Crystal & Space group & System & Method & Remark & Result & lab value \\
\hline
orthorhombic InBr & Cmcm & external pressure of 1.5 GPa & GGA-PBEsol & - & theoretical band gap 0.62 eV & InBr (Cmcm) at ambient pressure: band gap 2.13 eV (single crystal, 2 K, wavelength-modulated absorption) \\
rhombohedral Li2CaMn3O8 & R-3m & - & PBE+U & - & maximum spin magnetic moment on a single atom 3.144 μB & - \\
monoclinic CoV2P2O10 & P2_1/c & - & r²SCAN & - & theoretical band gap on the k-point mesh, which may exceed the true gap (0 if below 0.1 eV) 0.75 eV & - \\
hexagonal WReSe4 & P-6m2 & external pressure of 1 GPa & rSCAN & doubtful: a missing or small moment may come from starting with too little spin, or none & electronic DOS in a window of about ±0.2 eV centered on the Fermi energy 0.638 states/eV per atom & - \\
orthorhombic AlBSb2 & Amm2 & - & PET-OMAD-S (machine-learned potential) & doubtful: it includes the strain energy of another functional's geometry & E_form 0.70 eV atom⁻¹ & - \\
Ca2PF & P-3m1 & - & GGA-PBEsol & - & theoretical band gap 0.42 eV & - \\
cubic Li2Y & Fd-3m & - & LDA & - & mean atomic volume 21.8 A^3/atom & - \\
HfTiSiGe & Pm & - & SevenNet-0 (machine-learned potential) & - & modulus of rigidity (Hill average) 53.43 GPa; E_VRH 141.4 GPa & - \\
monoclinic K2SnCl6 & - & - & RPBE & doubtful: it includes the strain energy of another functional's geometry & E_form -1.42 eV atom⁻¹ & K2SnCl6 (Fm-3m): formation enthalpy -1477 kJ/mol (298 K) \\
monoclinic PtNiCu2 & C2/m & external pressure of 3 GPa & PET-OMat-S (machine-learned potential) & - & mean atomic volume 12.4 A^3/atom & - \\
La5AlO9 & P3m1 & - & GGA-PBEsol & - & me* 0.84 m0 & - \\
hexagonal Na8InHg3Pb4 & P-6m2 & - & GGA-PBE & - & unit-cell parameter a 5.254 Å; lattice parameter c 20.39 Å; theoretical density 5.891 g/cm3; avg. NN distance rNN 3.207 Å & - \\
Ga2AlP2Sb & P3m1 & - & GGA-PBEsol & - & modulus of rigidity (Hill average) 38.46 GPa; E_VRH 97.54 GPa; C11 125.4 GPa; C12 46.74 GPa; C13 35.41 GPa; C33 144.7 GPa & - \\
orthorhombic KYTi2O6 & Amm2 & - & HSE06 & - & theoretical band gap 3.75 eV & - \\
tetragonal Pb3In2O5F2 & I4/mmm & - & GGA-PBEsol & - & hole effective mass (harmonic mean over directions) 0.762 m0 & - \\
MgTi11Si8 & P4/m & +0.8% biaxial strain in the (001) plane & GGA-PBE & - & electronic DOS in a window of about ±0.4 eV centered on the Fermi energy 0.747 states/eV per atom; strain energy 1.183 meV/atom; ⟨σ∥⟩ (tension positive) 1.929 GPa & - \\
GaAl3PAs3 & Cm & +1.6% uniaxial strain along [010] & SCAN & doubtful & me* 0.25 m0 & - \\
2H-CuGaO2 & - & - & PW91 & - & theoretical band gap 0.98 eV & CuGaO2 (phase not stated): optical gap 3.6 eV (direct absorption edge, at F and L points) \\
Hf3ZrN2 & Amm2 & -3% biaxial strain in the (001) plane, other dimensions held & PET-OMAD-S (machine-learned potential) & - & strain energy 42.20 meV/atom; ⟨σ∥⟩ (tension positive) -15.67 GPa & - \\
tetragonal Li2Au & I4/mcm & - & MACE-MPA-0 (machine-learned potential) & - & E_form -0.43 eV atom⁻¹ & - \\
orthorhombic Ir2Se3 & Pbcn & biaxially strained by +1.5% in the (001) plane & GGA-PBEsol & - & mean atomic volume 18.4 A^3/atom & - \\
monoclinic InAl3NAs3 & Cm & - & GGA-PBEsol & - & E_form -0.45 eV atom⁻¹ & - \\
orthorhombic GaAl3PSbAs2 & Amm2 & biaxially strained by +2.4% in the (001) plane & SevenNet-0+D3(BJ) (machine-learned potential) & - & strain energy 6.996 meV/atom; ⟨σ∥⟩ (tension positive) 1.995 GPa & - \\
monoclinic In2AlGaN3As & Cm & - & r²SCAN & - & electronic DOS in a window of about ±0.2 eV centered on the Fermi energy 0.098 states/eV per atom & - \\